DFT results

According to DFT (LDA), LiMnAs(100) surface in No. 129 (7.6-Å-thick slab) (remark: not the ground state) has a calculated bandgap of 0.00 eV.

At the DFT-HSE06 level, W2MoSi3Ge3 in No. 5 shows a calculated bandgap of 0.24 eV.

According to WC, β-Sn(100) surface (8.7-Å-thick slab) has a calculated bandgap of 0.00 eV. As measured, bulk Sn (I41/amd) has a band gap of 0 eV (a metal, no gap).

At the PBE0@PBE level, a 2D sheet of BiSbSeTe2 in No. 160 (3-layer) shows a calculated bandgap of 0.86 eV.

At the HSE06@PBE level, thortveitite-type In2Ge2O7 in No. 12 shows a calculated bandgap of 3.77 eV. Measurements on it find a band gap of 4.43 eV.

According to rSCAN, Al2PAs(100) surface in No. 31 (3.9-Å-thick slab) has a calculated bandgap of 2.37 eV.

At the DFT-HSE06 level, InN(11-20) surface (7.1-Å-thick slab) shows a calculated bandgap of 1.30 eV. Experimentally, bulk InN (P63mc) has a band gap of 0.7 eV (300 K, direct).

According to r²SCAN+rVV10, Li2GaAlO4(010) surface in No. 12 (4.3-Å-thick slab) has a calculated bandgap of 2.50 eV.

At the HSE06@PBE level, LiAgF2 in No. 122 shows a calculated bandgap of 3.16 eV.

At the DFT-PBE level, WMoN(110) surface in No. 74 (6.0-Å-thick slab) shows a calculated bandgap of 0.00 eV.

According to DFT-HSE06, Al4As3N in Pm-3m has a calculated bandgap of 0.00 eV.

According to DFT-PBE, Zn6SeTe5 in No. 5 has a calculated bandgap of 1.22 eV.